We ran r²SCAN on Ti2LaNaO6 (Amm2) (+5.4% [010]/[001] shear strain) and found that its electron effective mass is 0.88 electron masses.

Experiment gives unstrained TiSi (Pnma) a band gap of 0 eV (metallic, no gap). We ran AM05 on TiSi (Cmmm) (+1.6% (010) biaxial strain) and found that its calculated band gap is 0.00 eV.

When Au3La3As4 (I-43d) is calculated with AM05 (remark: doubtful: it includes the strain energy of another functional's geometry), the formation energy is -0.93 eV per atom.

When CoLu4Li (F-43m) is calculated with PBE, the formation energy is -0.12 eV per atom.

In the lab, unstrained ZrCo6Ge6 (P6/mmm) shows a volume of 13.32 Å³/atom (diffraction). We ran PET-MAD-S 1.6 (machine-learned potential) on ZrCo6Ge6 (P6/mmm) (+3% biaxial strain in the (0001) plane) and found that its volume is 13.5 Å³ per atom.

We ran HSE06@PBE on a sheet of BiSb3S6 and found that its calculated smallest direct gap is 1.537 eV.

We ran MACE-MPA-0 (machine-learned potential) on CoNi7Al8 (Pmmm) (+0.5% biaxial strain in the (001) plane) and found that its volume is 12.0 Å³ per atom.

When PdCo5 (Amm2) ((001) biaxial strain, ε∥ = +3%, ε⊥ = 0) is calculated with PBEsol (remark: doubtful), the energy relative to the unstrained cell is 30.28 meV/atom.